According to PET-OMat-S (machine-learned potential), ordered Ga₀.₂Al₀.₈As in R3m has an E_form of -0.5 eV atom⁻¹.
At the Stillinger-Weber (force field) level, ordered Cd₀.₅Hg₀.₅S₀.₅Se₀.₅ in P3m1 shows an atomic volume of 26 Å³/atom.
At the rev-vdW-DF2 level, ScGe₂SbTe₅ in P3m1 ((0001) in-plane biaxial strain of -3%) shows an atomic volume of 28 Å³/atom.
At the SevenNet-0 (machine-learned potential) level, ordered Cd₀.₂₅Zn₀.₇₅S in P4̄3m shows an incompressibility of 66 GPa.
At the GGA-PBEsol level, MgB₂ZrO₆ in R3̄ shows a calculated minimum vertical band gap of 4.239 eV.
At the PET-OMat-S (machine-learned potential) level, MoSnS₄ in Cmmm shows a polycrystalline shear modulus in the Voigt-Reuss-Hill approximation of 29.19 GPa, a VRH Young's modulus of 77.59 GPa, a Poisson's ratio (Voigt–Reuss–Hill average) of 0.329, a longitudinal wave speed cL in a polycrystal of 5.134 km s⁻¹, a polycrystalline shear wave velocity of 2.591 km s⁻¹ and a Debye temperature (elastic) of 309.5 K.
According to GGA-PBEsol, CuBiO₂ in Immm has an electron effective mass m* of 0.36 m0.
According to GGA-PBE, Pd₃AuCuSn in P3m1 has an E_form of -0.3 eV atom⁻¹.
At the GGA-PBEsol level, Mg4Ag3Au in Im-3m (-0.75% biaxial strain in the (001) plane) (remark: doubtful: the k-mesh, or the interpolation on it, may be too coarse) shows an atomic volume of 17 Å³/atom.
According to PBE+D3(BJ), InAlO3 in R-3c (remark: doubtful: it includes the strain energy of another functional's geometry) has an E_form of -2.3 eV atom⁻¹.
At the GGA-PBEsol level, ThSi in P63/mmc (-3% uniaxial strain along [0001]) shows a lowest Γ-point phonon frequency excluding acoustic modes (imaginary reported as negative) of -47.84 cm-1.
According to vdW-DF-cx, ordered Cd₀.₅Zn₀.₅Te in R3̄m has a density of electronic states g(E) within roughly 0.2 eV on either side of the Fermi level of 0.440 states/eV per atom and an average band velocity magnitude at EF of 5.321 10⁵ m/s.
At the GGA-PBEsol level, Nb₃CS₂ in P3̄m1 shows an E_form of -0.8 eV atom⁻¹.
According to GGA-PBEsol, ordered In₀.₅Al₀.₅P in P3m1 ((112̄0) in-plane biaxial strain of +1%) (remark: without LO-TO splitting) has a highest-frequency Γ mode without LO–TO splitting of 401 cm-1.
At the HSE06@PBE level, ordered Mg₀.₅Zn₀.₅O in R3̄m ((0001) in-plane biaxial strain of +1%) shows a calculated bandgap of 4.1 eV. In experiments on Mg0.5Zn0.5O (alloy), the band gap is 4.5 eV (film).
According to GGA-PBEsol, InGa₂Al₃As₆ in Cm has a unit-cell parameter a of 7.030 Å, a b of 12.17 Å, a unit-cell parameter c of 7.039 Å, a calculated density of 4.592 g/cm^3, a mean nearest-neighbor separation of 2.465 Å and a conventional unit-cell parameter β of 109.5 °.
According to PBE+D3(BJ), InP has an atomic volume of 26 Å³/atom. As measured, it has a volume of 25.27 Å³/atom (diffraction).
At the revPBE level, α-PbO2-type SnO₂ shows an atomic volume of 13 Å³/atom. As measured, SnO2 (P42/mnm) has a volume of 11.91 Å³/atom (diffraction).
At the r²SCAN level, ordered Sn₀.₅Si₁.₅GeC in Pm (at a pressure of 5 GPa) shows a calculated bandgap of 0.0 eV.
According to PET-OMat-S (machine-learned potential), Mn₂OSe in R3̄m has a polycrystalline shear modulus in the Voigt-Reuss-Hill approximation of 19.61 GPa, a VRH Young's modulus of 54.86 GPa, a C11 of 124.5 GPa, a C12 of 86.01 GPa, a C13 of 61.44 GPa and a C33 of 148.2 GPa.
According to LDA, purple plague (AuAl₂) has an atomic volume of 18 Å³/atom. Experiment gives it a volume of 18.00 Å³/atom (diffraction).
At the r²SCAN level, B2 CuZn (remark: doubtful) shows an average band velocity magnitude at EF of 14.01 10⁵ m/s.
At the GGA-PBE level, ordered Ga₁.₅Al₀.₅S₃ in Cm shows an average distance from the S site to its first coordination shell of 2.407 Å.
According to r²SCAN, CsCuVN2 in P-4m2 (remark: doubtful) has a net spin moment of 0.2 μB per atom.